Simulation summary

Compound  Symmetry  Case  Theory  Remark  Mean atomic volume [Å^3/atom]  observed
cubic Ta  Im-3m, cubic  -  MACE-MPA-0 (machine-learned potential)  -  18  volume = 18.06 Å³/atom (diffraction)
tetragonal NpCuAsO  P4/nmm, tetragonal  -  MACE-MPA-0 (machine-learned potential)  -  16  -
rhombohedral MnPtTe  R3m, rhombohedral  -1% uniaxial deformation along [1-100]  PBEsol  -  20  -
monoclinic YScN2  C2/m, monoclinic  -3% uniaxial deformation along [010]  r2SCAN  -  13  -
triclinic C20H17ClN2O4  P1, triclinic  pressurized to 8 GPa  rVV10  -  8  C20H17ClN2O4 (P1) at ambient pressure: volume = 10.29 Å³/atom (296 K, diffraction)
tetragonal Rh6CuNiAl4  I4/mmm, tetragonal  biaxially strained by +1.2% in the (001) plane  PBEsol  -  13  -
Co7Ir  P4/mmm  -  PET-OMat-S (machine-learned potential)  -  12  -
tetragonal Al7N2P5  I-4m2, tetragonal  -  PBEsol  -  17  -
orthorhombic YLu2NbO7  Cmcm, orthorhombic  -  PBEsol  -  12  -
tetragonal PbSn2ZnTe4  P4mm, tetragonal  pressurized to 4 GPa  PBEsol  -  28  -
tetragonal ZrPd2In5  I4/mmm, tetragonal  -  PBEsol  -  19  -
Ta5Al  C2/m  -  r2SCAN  -  18  -
cubic Na9NTe3  Pm-3m, cubic  -  PET-MAD-S 1.6 (machine-learned potential)  -  25  -
rhombohedral BaZnGe2O6  R-3, rhombohedral  -  PBEsol+D3(BJ)+U  -  14  -
monoclinic H8Mn3P2O12  P21/c, monoclinic  -  r2SCAN  not the ground state  9  -
monoclinic Co2Ni3Pd3  P2/m, monoclinic  -1% uniaxial deformation along [010]  EAM (force field)  -  13  -